Computed values

| Formula | Symmetry | Method | Result | measured |
|---|---|---|---|---|
| Cu2MnAl Heusler alloy | Fm-3m | r2SCAN | shear modulus 54 GPa; Young's modulus 143 GPa | shear modulus 50.9 GPa (300 K, Hill average of the elastic constants measured by Michelutti et al.), Young's modulus 132.2 GPa (300 K, Hill average of the elastic constants measured by Michelutti et al.) |
| Sr3InP3(100) surface | Pnma | r2SCAN | surface energy 0.49 J/m² | - |